Simulation summary

| Compound | Space group | Case | Functional | Remark | Result | observed |
|---|---|---|---|---|---|---|
| TaNb3Bi2P2 | Pmm2 | - | PET-OMAD-S (machine-learned potential) | - | average volume per atom 19 Å³ per atom | - |
| Cd3ZnS2TeSe | Pm | 2 + 2 superlattice | PET-MAD-S 1.6 (machine-learned potential) | - | ΔH_f -0.7 eV per atom | - |
| SnS2 | - | ultrathin sheet, two layers, turned 180°, S over S | PBE+D3(BJ) | - | E_vac − E_CBM 5.3 eV | - |
| V2SSeTe2 | P3m1 | - | DFT-PBE | - | magnetic moment 0.3 Bohr magnetons per atom | - |
| ordered InTe0.5Se0.5 | - | ultrathin sheet, two layers, parallel, Se over Te | optB88-vdW | doubtful | ionization potential 4.6 eV | - |
| 6R-TaSe2 | R3m | - | PBE+D3(BJ) | - | computed E_g 0.0 eV | TaSe2 (phase not stated): band gap 0 eV (a metal, no gap) |
| PdSnTe2 | P21/m | - | PET-OMAD-S (machine-learned potential) | - | incompressibility 37 GPa | - |
| MgCdS2 | I-42d | - | PET-OMAD-S (machine-learned potential) | - | average volume per atom 24 Å³ per atom | - |
| SiGe | Pmma | 4 + 4 superlattice | DFT-PBE | - | mean Ge–neighbor distance (4 nearest neighbors) 2.453 Å | - |
| SrSeO3 | P21/m | - | DFT-PBEsol | - | computed E_g 3.6 eV | - |
| TaSnC2 | P3m1 | 2 + 2 superlattice | SevenNet-0 (machine-learned potential) | - | modulus of rigidity (Hill average) 42.42 GPa; Hill Young's modulus E_H 116.9 GPa; max. Γ phonon freq. (computed cell) 612.9 cm-1 | - |
| Y2Ir2MgAl | Pmma | 1 + 1 superlattice | rev-vdW-DF2 | - | average DOS within approximately ±0.4 eV of the Fermi level 0.621 states/eV per atom | - |
| 3R-WS2 | R3m | - | DFT (LDA) | - | computed E_g 0.8 eV | optical gap 2.07 eV (3R) |
| GeSe | - | sheet, two layers, parallel, Ge over Ge | PBE+SOC | doubtful | E_vac − E_CBM 4.3 eV | - |
| VGeSe4 | P-3m1 | 2 + 2 superlattice | optB86b-vdW | - | spin polarization near E_F 38.93 %; largest on-site spin moment 1.077 μ_B | - |
| HfZrW2N4 | P-6m2 | 1 + 1 superlattice | DFT-PBEsol | - | average DOS within approximately ±0.4 eV of the Fermi level 0.193 states/eV per atom | - |
| SbGaSe2S | - | ultrathin sheet | HSEsol | - | computed minimum direct band gap 1.810 eV | - |
| ScInAlGaO6 | R3 | 1 + 1 superlattice | DFT-PBE | - | average volume per atom 11 Å³ per atom | - |
| ordered NiSe0.5Te0.5 | P-6m2 | - | DFT-PBE | - | density ρ 7.876 g/cm3; average nearest-neighbor distance ⟨d_NN⟩ 2.570 Å; unit-cell parameter a 3.880 Å; c 5.238 Å; mean Ni–neighbor distance (8 nearest neighbors) 2.601 Å | - |
| Li4In2SbAs | Pmma | 2 + 2 superlattice | DFT-PBEsol | - | average volume per atom 19 Å³ per atom | - |
| Ti2PBr | P-6m2 | - | revTPSS | - | ΔH_f -0.9 eV per atom | - |
| TaTiCN | P3m1 | - | DFT-PBE | - | unit-cell parameter a 3.061 Å; c 5.397 Å; density ρ 9.664 g/cm3; average nearest-neighbor distance ⟨d_NN⟩ 2.211 Å; mean Ti–neighbor distance (6 nearest neighbors) 2.206 Å | - |
| ZrSnSe2S2 | P2/m | 2 + 2 superlattice | PBE+D3(BJ) | - | average volume per atom 24 Å³ per atom | - |
| YScO3 | P6_3/mmc | - | MACE-MPA-0 (machine-learned potential) | - | ΔH_f -3.7 eV per atom | - |
| wurtzite AlN | - | - | PBE+D3 | - | average volume per atom 11 Å³ per atom | volume 10.43 Å³/atom (diffraction) |
| FeCo3 | Pmm2 | - | DFT-PBEsol | - | magnetic moment 1.8 Bohr magnetons per atom | - |
| ordered In0.5Ga0.5S | - | ultrathin sheet | HSE06@PBE | - | computed minimum direct band gap 2.902 eV | - |
| MoSe2 | - | ultrathin sheet, two layers, turned 180°, Se over Mo | DFT (LDA) | - | E_vac − E_CBM 4.2 eV | - |
| ZrS2 | - | ultrathin sheet, two layers, parallel, S over S | DFT (LDA) | - | ionization potential 6.5 eV | - |
| zinc-blende GaP | F-43m | - | GW (G₀W₀@PBE) | - | computed E_g 2.2 eV | band gap 2.3 eV (p-type) |
| TiVGe2 | Immm | - | revTPSS | doubtful: it includes the strain energy of another functional's geometry | ΔH_f -0.4 eV per atom | - |
| W2Re | Fmmm | - | DFT-r2SCAN | - | average DOS within approximately ±0.4 eV of the Fermi level 0.698 states/eV per atom | - |